Simulation summary

crystal; symmetry; system; method; remark; result; measured
Al2In2ScN5; Cm, monoclinic; neutral aluminum monovacancy (site 2 of 2), 30-atom supercell; HSE06; -; "calculated largest energy gap near the Fermi level 2.020 eV; calculated energy gap between occupied and unoccupied states 0.000 eV; total magnetic moment per cell 3 Bohr magnetons; largest local spin magnetic moment μ_spin 0.617 Bohr magnetons"; -
FeAsO4; C2, monoclinic; neutral arsenic antisite on the iron site, 24-atom supercell; DD-RSH-CAM; -; "calculated largest energy gap near the Fermi level 5.667 eV; calculated energy gap between occupied and unoccupied states 5.667 eV; total magnetic moment per cell 5 Bohr magnetons; largest local spin magnetic moment μ_spin 4.283 Bohr magnetons"; -
HPbSeBr; C2/m, monoclinic; substitutional iodine impurity at the bromine site, 1 of 6 replaced; rVV10; -; "calculated largest energy gap near the Fermi level 1.573 eV; calculated energy gap between occupied and unoccupied states 1.573 eV"; -
FeZnPO5; P-1, triclinic; -; HSE06; -; "calculated largest energy gap near the Fermi level 3.379 eV; calculated energy gap between occupied and unoccupied states 3.379 eV; largest local spin magnetic moment μ_spin 4.101 Bohr magnetons"; -
Cs2TeI4; I4/mmm; Bi substituting for Te, 1 in 4; HSE06; -; "calculated largest energy gap near the Fermi level 1.820 eV; calculated energy gap between occupied and unoccupied states 1.820 eV; total magnetic moment per cell 1 Bohr magnetons; largest local spin magnetic moment μ_spin 0.436 Bohr magnetons"; -
TaLi7O6; R3, rhombohedral; substitutional selenium impurity at the oxygen site (6-fold site), 1 of 24 replaced; HSE06; -; "calculated largest energy gap near the Fermi level 4.732 eV; calculated energy gap between occupied and unoccupied states 4.732 eV"; -
SnCdK2S4; C2, monoclinic; substitutional iodine impurity at the sulfur site (site 2 of 2), dopant: I, 4.17%; HSE06; -; "calculated largest energy gap near the Fermi level 1.203 eV; calculated energy gap between occupied and unoccupied states 1.102 eV; total magnetic moment per cell 1 Bohr magnetons; largest local spin magnetic moment μ_spin 0.196 Bohr magnetons"; undoped SnCdK2S4 (monoclinic): band gap 2.2 eV
Al2GaBP4; P3m1, trigonal; neutral boron monovacancy, 32-atom supercell; DD-PBE0; doubtful: the moment doesn't fit the electron count, so bands are partly filled on this k-mesh; "calculated largest energy gap near the Fermi level 0.652 eV; calculated energy gap between occupied and unoccupied states 0.000 eV; total magnetic moment per cell 0.500 Bohr magnetons; largest local spin magnetic moment μ_spin 0.118 Bohr magnetons"; -
Zn3HgSe3Te; Pm, monoclinic; -; M06-2X; doubtful: differences from other cells or methods may come from unequal k-meshes, smearings or other settings; "calculated largest energy gap near the Fermi level 3.798 eV; calculated energy gap between occupied and unoccupied states 3.798 eV"; -
MnCa2I6; -; 2D sheet; vdW-DF-C09; -; "calculated largest energy gap near the Fermi level 1.947 eV; calculated energy gap between occupied and unoccupied states 1.947 eV"; -
HgCd5S3Se3; P3m1, trigonal; neutral selenium monovacancy (next to 3 Cd and 1 Hg), 48-atom supercell; TASK; -; "calculated largest energy gap near the Fermi level 1.538 eV; calculated energy gap between occupied and unoccupied states 1.538 eV"; -
1T-PtS2; P-3m1; Hf substituting for Pt, 1 in 9; GW (G0W0@r²SCAN); -; "calculated largest energy gap near the Fermi level 1.629 eV; calculated energy gap between occupied and unoccupied states 1.629 eV"; undoped PtS2 (P-3m1): band gap 0.7 eV (powder, quoted from Hulliger)
Ge8S3Se5; P1, triclinic; -; r²SCAN+rVV10; -; "calculated largest energy gap near the Fermi level 1.151 eV; calculated energy gap between occupied and unoccupied states 1.151 eV"; -
AlIn3As2Sb2; Pm, monoclinic; substitutional cadmium impurity at the indium site (site 3 of 3), 1 of 12 replaced; HSE06; -; "calculated largest energy gap near the Fermi level 0.248 eV; calculated energy gap between occupied and unoccupied states 0.000 eV"; -
Sn3PtS5Se3; Pm; -; PBEsol; -; "calculated largest energy gap near the Fermi level 0.605 eV; calculated energy gap between occupied and unoccupied states 0.605 eV"; -
HfLaNO2; I212121, orthorhombic; neutral nitrogen monovacancy, 30-atom supercell; PBEsol0; -; "calculated largest energy gap near the Fermi level 1.476 eV; calculated energy gap between occupied and unoccupied states 0.754 eV; total magnetic moment per cell 1 Bohr magnetons; largest local spin magnetic moment μ_spin 0.099 Bohr magnetons"; undoped HfLaNO2 (Pnma): band gap 3.35 eV
rock-salt GaN; -; -; TM; -; "calculated largest energy gap near the Fermi level 0.866 eV; calculated energy gap between occupied and unoccupied states 0.866 eV"; GaN (P63mc): band gap 3.36 eV (bulk)
MoLi4O5; P-1, triclinic; -; HSE06; -; "calculated largest energy gap near the Fermi level 4.343 eV; calculated energy gap between occupied and unoccupied states 4.343 eV"; -
BaSe2S; P-421m, tetragonal; substitutional calcium impurity at the barium site, 1 of 8 replaced; PBEsol; -; "calculated largest energy gap near the Fermi level 0.936 eV; calculated energy gap between occupied and unoccupied states 0.936 eV"; -
NaO2Cl; C2/c, monoclinic; -; PBEsol; -; "calculated largest energy gap near the Fermi level 2.380 eV; calculated energy gap between occupied and unoccupied states 2.380 eV"; -
Hf2PbSrO6; Amm2, orthorhombic; substitutional nitrogen impurity at the oxygen site (site 4 of 4), 1 of 18 replaced; r²SCAN0; doubtful; calculated largest energy gap near the Fermi level 3.413 eV; -
CrLiKO4; I-4, tetragonal; -; HISS; -; "calculated largest energy gap near the Fermi level 5.420 eV; calculated energy gap between occupied and unoccupied states 5.420 eV"; -
TlRuF6; R-3, rhombohedral; substitutional palladium impurity at the ruthenium site, 1 of 4 replaced; HSE06; -; "calculated largest energy gap near the Fermi level 1.682 eV; calculated energy gap between occupied and unoccupied states 0.000 eV; total magnetic moment per cell 8 Bohr magnetons; largest local spin magnetic moment μ_spin 1.885 Bohr magnetons"; -
Ag2GeS3; Cm, monoclinic; substitutional oxygen impurity at the sulfur site (next to 2 Ag and 2 Ge), 1 of 18 replaced; PBEsol; -; "calculated largest energy gap near the Fermi level 0.469 eV; calculated energy gap between occupied and unoccupied states 0.469 eV"; undoped Ag2GeS3 (Cmc21): band gap 2.04 eV (powder, UV-vis diffuse reflectance)